We ran GGA-PBEsol on LaGaSe₂ (P2₁, No. 4) (+3% biaxial strain in the (001) plane, other dimensions held) and found that its strain energy per atom is 17.97 meV/atom and its mean biaxial stress (tension positive) is 3.736 GPa. When BaSrScSbO₆ (F-43m, No. 216) is calculated with r2SCAN+D3(BJ), the hole eff. mass (directional harmonic avg.) is 1.184 m_0 and the ω_max(Γ) of the simulation cell is 795.4 1/cm. When Ca₆SeTeS₄ (C2, No. 5) is calculated with GGA-PBEsol, the polycrystalline P-wave velocity is 5.614 km s⁻¹, the polycrystalline transverse sound velocity is 3.337 km s⁻¹ and the Θ_D (elastic) is 379.9 K. We ran LDA on Cs₂Ca₂SbAs (P4mm, No. 99) and found that its V/N is 37 A^3/atom. We ran PET-MAD-S 1.6+D3(BJ) (machine-learned potential) on Rb₂ZrCl₂Br₄ (C2/m, No. 12) and found that its E_f is -2.2 eV/atom. When BaMgBiBr (R-3m) is calculated with r²SCAN, the V/N is 36 A^3/atom. We ran HSE on M-YTaO₄ and found that its computed electronic band gap is 5.7 eV. As measured, YTaO4 (C2/c) has a band gap of 5.0 eV (transmittance). When PbB2S4 (I422) is calculated with HSE, the computed electronic band gap is 3.4 eV. We ran r²SCAN on Mo₂N (P-31m, No. 162) and found that its wavenumber of the lowest-lying optical phonon at the Brillouin zone centre (negative if imaginary) is 134.8 1/cm. When Ta5Cr (C2/m) (+2% uniaxial strain along [001], other dimensions held) is calculated with HSE, the computed electronic band gap is 0.0 eV. When CuAlTe₂ (R3m, No. 160) is calculated with r2SCAN-L, the density of states N(E) averaged over approximately E_F ± 0.2 eV is 0.073 states/eV per atom. We ran AM05 on Au2Ga2SSe3 (C2) and found that its computed min. direct gap is 0.473 eV. We ran HISS on Nb2PtSi2 (Immm) and found that its wavenumber of the lowest-lying optical phonon at the Brillouin zone centre (negative if imaginary) is 112.3 1/cm. When WN (Pm-3m) (-1% biaxial strain in the (001) plane) is calculated with GGA-PBEsol, the c-axis resistivity scaling figure of merit (ρ_0λ) is 10.71 10⁻¹⁶ Ω m², the strain energy per atom is 6.953 meV/atom and the mean biaxial stress (tension positive) is -10.06 GPa. When PdSi₂ (I4/mcm, No. 140) (on the lattice of CoSi2) is calculated with r²SCAN, the average nearest-neighbor distance ⟨d_NN⟩ is 2.275 Å and the average distance from the Pd site to its 10 nearest neighbors is 2.407 Å. We ran PET-MAD-S 1.6 (machine-learned potential) on Hg₅Cu (P4/mmm, No. 123) (remark: without LO-TO splitting) and found that its highest phonon wavenumber at q = 0 (without LO–TO splitting) is 137 1/cm. When α-Bi₂O₃ (+1.6% biaxial strain in the (001) plane, other dimensions held) is calculated with HSE, the computed min. direct gap is 3.677 eV. In experiments on unstrained Bi2O3 (β, tetragonal, P-421c), the band gap is 2.58 eV. When TiSnS₄ (I-4, No. 82) is calculated with r²SCAN, the conduction-band effective mass is 0.68 m_0. We ran LDA on Mg₂Zn₄SbAs₃ (Cm, No. 8) (remark: doubtful: it includes the strain energy of another functional's geometry) and found that its MgZn₂As₂–MgZn₂Sb₂ mixing energy (P-3m1 endmembers as reference) is 17.62 meV/atom. We ran AM05 on CdHgMn2Te4 (P3m1) (on the lattice of CdHgZn2Te4) and found that its density of states N(E) averaged over approximately E_F ± 0.2 eV is 0.207 states/eV per atom, its DOS spin polarization near E_F is -79.57 % and its maximum local spin moment is 4.295 Bohr magnetons. When Pb₃Mg₃Se₅Te (P3m1, No. 156) is calculated with r²SCAN, the hole eff. mass (directional harmonic avg.) is 1.378 m_0. We ran PET-OMat-S+D3(BJ) (machine-learned potential) on HfSnSSe₃ (P3m1, No. 156) (at 4 GPa) and found that its V/N is 22 A^3/atom. When Hf₂CN (Pmmn, No. 59) is calculated with r2SCAN+SOC, the V/N is 12 A^3/atom. We ran r²SCAN on HfNi₂Si₂ (I4/mmm, No. 139) (at 10 GPa) and found that its volume change is -4.663 %.